Calculated properties

PBE predicts that the (11-20) surface of Mg2SSe in R-3m, No. 166 (film thickness 3.8 Å) (remark: doubtful: it includes the strain energy of another functional's geometry) has a surface energy of 0.5 J/m².
LDA gives Pd12InPb3 in Im-3m, No. 229 (remark: doubtful) a density of states within about 0.4 eV of the Fermi level of 0.401 states/eV per atom.
PET-MAD-S 1.6 (machine-learned potential) predicts that ferroelectric orthorhombic hafnium(IV) oxide has a volume of 11 Å³ per atom. In experiments on HfO2 (P21/c), the volume is 11.53 Å³/atom (diffraction).
LDA gives a 2D form of NbSTe a work function of 5.3 eV.
rSCAN gives RbTl3Ga4Se4Te4 in C222, No. 21 (remark: doubtful: it includes the strain energy of another functional's geometry) an energy of mixing from TlGaSeTe and RbGaSeTe in the Fmmm structure of 1.655 meV/atom.
PBE gives GaAl4P5 in I-4, No. 82 a lattice constant a of 8.706 Å and a lattice constant c of 5.506 Å.
PBEsol predicts that MgCd3O4 in Amm2, No. 38 has a volume of 16 Å³ per atom.
PET-OMat-S (machine-learned potential) gives the (11-20) surface of BeSnAs2 in R3m (7.9 Å film) a surface energy of 0.6 J/m².
PBE+D3(BJ) gives W2MoS3Se3 in Cm a computed smallest direct gap of 1.545 eV.
rev-vdW-DF2 predicts that a 2D form of In4TeSeS2 in Cm, No. 8 (1L) has a formation energy of -0.4 eV per atom.
LDA predicts that the (11-20) surface of ZrTiN2 in R-3m, No. 166 (film thickness 7.8 Å) (remark: doubtful) has a density of states within about 0.2 eV of the Fermi level of 0.488 states/eV per atom.
PBE predicts that the (11-20) surface of scandium monophosphide in P63/mmc, No. 194 (film thickness 5.5 Å) (remark: doubtful: it includes the strain energy of another functional's geometry) has a surface energy of 1.6 J/m².
LDA predicts that the (001) surface of LiZn in Fd-3m, No. 227 (film thickness 7.4 Å) has a work function of 3.5 eV.
PBE gives zinc-blende CdS in F-43m a computed widest gap near the Fermi level of 0.963 eV and a computed gap between filled and empty levels of 0.963 eV. As measured, it has a band gap of 2.5 eV (cubic, 298 K).
PBE+D3(BJ) predicts that a 2D form of diniobium pentoxide in P21/m, No. 11 (1L) has a mean distance to the nearest neighbour of 1.826 Å, a height between the outermost atoms of 7.601 Å, a lattice constant a of 3.797 Å and a lattice constant b of 6.661 Å.
LDA gives the (010) surface of PtPdSe2S2 in P21/c, No. 14 (film thickness 8.3 Å) a computed band gap of 0.0 eV.
PBE predicts that the (100) surface of CaNi2As2 in I4/mmm (8.2 Å film) has a mean distance to the nearest neighbour of 2.449 Å, a distance between the film's outermost nuclei of 6.705 Å and a shortest distance between two atoms of 2.313 Å.
PBE gives the (110) surface of PtNiCuZn in Pmm2, No. 25 (film thickness 8.7 Å) a mean distance to the nearest neighbour of 2.571 Å, a distance between the film's outermost nuclei of 6.821 Å and a shortest distance between two atoms of 2.531 Å.
r2SCAN+D3(BJ) predicts that a Se_i^{0} center in trigonal elemental selenium (27-atom simulation cell) has a computed widest gap near the Fermi level of 0.962 eV and a computed gap between filled and empty levels of 0.962 eV. When undoped Se (hexagonal selenium, P3121) is measured, the band gap is 1.8 eV (quoted experimental value).
PET-OMAD-S+D3(BJ) (machine-learned potential) gives Al5P4As in R3m, No. 160 a bulk modulus of 84 GPa.
PBEsol gives a 2D form of dithallium oxide a computed widest gap near the Fermi level of 0.750 eV and a computed gap between filled and empty levels of 0.750 eV.
PBE predicts that Hg3SI in Pm-3m, No. 221 (remark: doubtful) has a volume of 32 Å³ per atom.
PBE+D3(BJ) predicts that a neutral Cu-on-Te antisite in CuAlTe2 in P-3m1 (36-atom cell) has a density of states within about 0.4 eV of the Fermi level of 0.234 states/eV per atom.
LAK gives a Sr_La center in lanthanum hexaboride in Pm-3m, No. 221 (1 out of 4) (remark: doubtful: it includes the strain energy of another functional's geometry) a substitution energy of 0.6 eV.
PBEsol predicts that the (0001) surface of hexagonal vanadium disilicide (film thickness 6.3 Å) has a surface energy of 2.4 J/m².
PBE+D3(BJ) predicts that HfSnSe4 in C2/m, No. 12 has a lattice constant a of 13.64 Å, a lattice constant b of 3.756 Å, a lattice constant c of 6.673 Å, a density of 6.753 g/cm³, a mean distance to the nearest neighbour of 2.688 Å and a β of the conventional cell of 118.2 °.
SevenNet-0 (machine-learned potential) predicts that the (001) surface of FeB-type titanium monosilicide in Pnma, No. 62 (film thickness 7.4 Å) has a surface energy of 2.0 J/m².
PBE gives the (11-20) surface of Hf2CN in R-3m (8.0 Å film) a density of states within about 0.2 eV of the Fermi level of 0.256 states/eV per atom.
PW91 gives CaZnMn4Se8 in F-43m, No. 216 (remark: not the ground state) a density of states within about 0.4 eV of the Fermi level of 0.526 states/eV per atom, a spin polarisation near the Fermi level of 55.76 % and a largest spin moment on one atom of 3.658 μB.
MACE-MPA-0 (machine-learned potential) predicts that strontium zirconium trioxide in Imma, No. 74 has a formation energy of -3.4 eV per atom. Experimentally, SrZrO3 (Pnma) has a formation enthalpy of -1767.3 kJ/mol (298 K).
PBEsol predicts that BaFeNiAl9 in P-6m2, No. 187 has a lattice constant a of 7.894 Å and a lattice constant c of 3.939 Å.
PBE0@PBE predicts that a 2D form of gallium monosulfide in R-3m, No. 166 (2-layer) has an ionization energy of 6.8 eV. As measured, GaS (P63/mmc) has an ionisation energy of 6.5 eV (ultraviolet photoemission in ultrahigh vacuum).